When Co2C [Pnnm, orthorhombic] is calculated with DFT (PBEsol), the average DOS within approximately ±0.4 eV of the Fermi level is 1.028 states/eV per atom, the arithmetic mean of the Voigt and Reuss shear moduli is 119.1 GPa, the E_VRH is 314.2 GPa, the isotropic Poisson ratio (VRH) is 0.319, the longitudinal wave velocity of the polycrystalline aggregate is 7.396 km s⁻¹ and the S-wave velocity of the polycrystalline material is 3.815 km s⁻¹.
We ran HSE06 hybrid DFT on a (1 0 1)-oriented surface of Pt3Ga [I4/mcm, tetragonal] (4.5 Å thin film) (remark: doubtful: the cells may differ in a second way, such as a distortion that only some of them made, so their differences needn't come from the stated change) and found that its workfunction is 5.41 eV.
When a (1 0 0)-oriented surface of NbWMo4 [Cmm2, orthorhombic] (6.3 Å thin film) is calculated with mBEEF, the calculated Eg is 0.00 eV.
When Pt4AgZn5 [P4/mmm] is calculated with r2SCAN meta-GGA, the a is 2.856 Å and the cell length c is 17.73 Å.
When Ba4Ru4As3P [I4mm, tetragonal] is calculated with DFT (PBEsol), the bulk modulus is 32 GPa.
In experiments on LaNbO4 (C2/c), the optical gap is 4.35 eV (from a fit that allows for excitons, at an unstated temperature, by diffuse reflectance, on a powder). When Ag substituting for Nb in fergusonite LaNbO4 [C2/c] (1 in 4) is calculated with r²SCAN50 (remark: doubtful), the calculated largest Eg near the Fermi energy is 5.548 eV.
We ran DD-r²SCANH on a neutral missing mercury atom in Cs2K2HgAs2 [R-3m, rhombohedral] (periodic cell with 28 atoms) and found that its calculated gap between the highest occupied and lowest unoccupied levels is 1.141 eV.
We ran DFT (PBEsol) on a (0 0 1)-oriented surface of WSTe [F-43m, cubic] (10.2 Å thin film) and found that its workfunction is 4.81 eV.
We ran r²SCAN-L on Cr2Fe5 [I4/mmm, tetragonal] (remark: doubtful: it includes the strain energy of another functional's geometry) and found that its ΔEf is 0.06 eV atom⁻¹.
When rhodium-site iron in Ir2Rh [Immm, orthorhombic] (1/9 substitution) is calculated with r2SCAN meta-GGA (remark: doubtful), the net spin magnetization integrated over the cell is 2.487 μ_B.
When a neutral C vacancy (site 1 of 2) in Ta6CoC3S6 [C2/m] (32-atom cell) is calculated with r²SCAN+rVV10, the average DOS within approximately ±0.4 eV of the Fermi level is 0.366 states/eV per atom, the spin polarization P close to the Fermi level is -5.85 %, the net spin magnetization integrated over the cell is 3.111 μ_B and the maximum spin magnetic moment on a single atom is 1.775 μ_B.
We ran r2SCAN meta-GGA on a (10-10)-oriented surface of Mg2Tl [P-62m, hexagonal] (14.1 Å thin film) (remark: doubtful) and found that its workfunction is 3.88 eV.
When Rb2SiF6 [Fm-3m] is calculated with HSE06@PBE, the calculated smallest direct gap is 9.604 eV.
We ran r2SCAN meta-GGA on indium-site tellurium in InS [Pnnm, orthorhombic] (Te doping level: 25%) and found that its calculated gap between the highest occupied and lowest unoccupied levels is 0.000 eV.
We ran SOGGA on Zr5Ti3N8 [P4/mmm] and found that its average DOS within approximately ±0.4 eV of the Fermi level is 0.380 states/eV per atom.
We ran HSE06 hybrid DFT on a (11-20)-oriented surface of Cr2AlC [R-3m, rhombohedral] (7.0 Å thin film) (remark: doubtful: it includes the strain energy of another functional's geometry) and found that its surface energy is 1.56 J m-2.
When hafnium-site yttrium in Hf3Zn3N [Fd-3m, cubic] (1/12 substitution) is calculated with optB88-vdW (remark: doubtful: it includes the strain energy of another functional's geometry), the energy of substitution is 0.27 eV.
We ran MS1 on iridium-site gold in A15 V3Ir (1/8 substitution) and found that its average DOS within approximately ±0.4 eV of the Fermi level is 0.772 states/eV per atom.
We ran HSE06 hybrid DFT on a (110)-oriented film of FePd2Zn (around 8 angstroms thick, outermost zinc swapped out for silver) (remark: doubtful) and found that its spin polarization P close to the Fermi level is -23.33 %.
When HfTaB4 [P6/mmm] is calculated with r2SCAN meta-GGA (remark: doubtful), the average DOS within approximately ±0.4 eV of the Fermi level is 0.228 states/eV per atom.
We ran r2SCAN meta-GGA on a neutral missing silicon atom (site 1 of 3) in ordered Sn0.4Ge0.3Si0.3 [Cm, monoclinic] (periodic cell with 30 atoms) and found that its avg. 1NN radial relaxation around the defect (+ outward, − inward) is -0.510 Å and its maximum displacement of a host atom from its unrelaxed position is 1.692 Å.
When magnesium-site cadmium (8-fold site) in Mg4Au5Cu [P4/mmm, tetragonal] (1/16 substitution) is calculated with r2SCAN meta-GGA, the a is 3.272 Å, the cell length c is 15.79 Å, the average distance from the dopant site to its 8 nearest neighbors is 2.901 Å and the relative change in mean atomic volume is 0.436 %.
When a neutral Cr vacancy in Rb2CrH5 [P4/mmm] (32-atom cell, from the pure elements) is calculated with DFT (PBEsol) (remark: not the ground state), the energy of formation is 0.40 eV.
When a (001)-oriented film of Ba4InO (thickness t ≈ 9 Å (ordered-cell indices), Sr substitution at the outermost Ba sites) is calculated with HSEsol (remark: doubtful: this k-mesh is coarse for a metal), the workfunction is 2.34 eV.